HSE06@PBE run on magnesium silicon phosphide in Pna21, #33, (010) face, film 4.0 angstroms in thickness finished: computed E_g = 2.41 eV [experiment: bulk MgSiP2 (chalcopyrite, I-42d): band gap 2.34 eV (UV-vis-NIR transmittance)]